monoclinic Fe7Ni3 [C2/m, #12] | PBEsol | polycrystalline longitudinal sound velocity: 4.963 km/s | aggregate shear-wave velocity VS: 2.749 km/s | Debye temperature derived from elastic moduli: 412.3 K; vs expt.: Fe0.7Ni0.3 (alloy, fcc, Fm-3m): longitudinal speed of sound = 4.65 km/s (polycrystal, 298 K, austenitic, 30% Ni, ultrasonic), transverse speed of sound = 2.69 km/s (polycrystal, 298 K, austenitic, 30% Ni, ultrasonic)
NbMoRuCo [F-43m] | PET-OMat-S (machine-learned potential) | polycrystalline longitudinal sound velocity: 5.173 km/s | aggregate shear-wave velocity VS: 2.301 km/s | Debye temperature derived from elastic moduli: 315.2 K
orthorhombic Ni3Pd3Ga2 [Pmmm, #47] | PBEsol | polycrystalline longitudinal sound velocity: 5.213 km/s | aggregate shear-wave velocity VS: 2.516 km/s | Debye temperature derived from elastic moduli: 360.4 K
cubic Sc6In2N [Fm-3m, #225] | PET-OMat-S (machine-learned potential) | polycrystalline longitudinal sound velocity: 5.609 km/s | aggregate shear-wave velocity VS: 3.363 km/s | Debye temperature derived from elastic moduli: 404.7 K
orthorhombic RhFe3 [Pmmn, #59] | PBEsol (remark: doubtful) | polycrystalline longitudinal sound velocity: 5.964 km/s | aggregate shear-wave velocity VS: 3.633 km/s | Debye temperature derived from elastic moduli: 535.5 K
orthorhombic GaTaO4 (gallium tantalate) [Imm2, #44] | PBEsol | polycrystalline longitudinal sound velocity: 6.407 km/s | aggregate shear-wave velocity VS: 3.278 km/s | Debye temperature derived from elastic moduli: 492.9 K
cubic V6OsCo [Pm-3, #200] | SevenNet-l3i5 (machine-learned potential) | polycrystalline longitudinal sound velocity: 6.148 km/s | aggregate shear-wave velocity VS: 2.701 km/s | Debye temperature derived from elastic moduli: 385.1 K
cubic AgInSn [F-43m, #216], in the unit cell of CuInSn | PET-OMat-S (machine-learned potential) | polycrystalline longitudinal sound velocity: 3.989 km/s | aggregate shear-wave velocity VS: 1.262 km/s | Debye temperature derived from elastic moduli: 152.7 K
orthorhombic Ta5VCoSb [Pmm2, #25] | PBEsol | polycrystalline longitudinal sound velocity: 4.677 km/s | aggregate shear-wave velocity VS: 2.387 km/s | Debye temperature derived from elastic moduli: 312.6 K
rhombohedral Ca2Co3Cd [R-3m, #166] | r²SCAN+rVV10 | polycrystalline longitudinal sound velocity: 4.465 km/s | aggregate shear-wave velocity VS: 2.357 km/s | Debye temperature derived from elastic moduli: 301.0 K
cubic Ba3GeO [Pm-3m, #221] | r2SCAN | polycrystalline longitudinal sound velocity: 3.828 km/s | aggregate shear-wave velocity VS: 2.250 km/s | Debye temperature derived from elastic moduli: 236.5 K
zinc-blende manganese mononitride | SevenNet-0 (machine-learned potential) | polycrystalline longitudinal sound velocity: 5.693 km/s | aggregate shear-wave velocity VS: 1.534 km/s | Debye temperature derived from elastic moduli: 243.3 K
L12 trinickel aluminide | EAM (force field) | polycrystalline longitudinal sound velocity: 6.045 km/s | aggregate shear-wave velocity VS: 3.050 km/s | Debye temperature derived from elastic moduli: 457.4 K; vs expt.: Debye temperature = 462 K (from elastic constants, from measured elastic constants)
cubic LaCu7O12 [Im-3, #204] | MACE-MPA-0 (machine-learned potential) | polycrystalline longitudinal sound velocity: 6.228 km/s | aggregate shear-wave velocity VS: 3.066 km/s | Debye temperature derived from elastic moduli: 473.6 K
tetragonal Sc2CoGa [P4/mmm, #123] | r2SCAN | polycrystalline longitudinal sound velocity: 5.544 km/s | aggregate shear-wave velocity VS: 3.162 km/s | Debye temperature derived from elastic moduli: 404.2 K
orthorhombic MnNi5Ag6 [Immm, #71], in the unit cell of MnNi5Zn6 | PBEsol | polycrystalline longitudinal sound velocity: 5.752 km/s | aggregate shear-wave velocity VS: 2.209 km/s | Debye temperature derived from elastic moduli: 328.2 K